DFT results

HSE06+D3 gives hcp gadolinium metal [P6₃/mmc, no. 194] an atomic volume of 31.8 Å³/atom. Experiment gives it a volume of 33.10 Å³/atom (diffraction).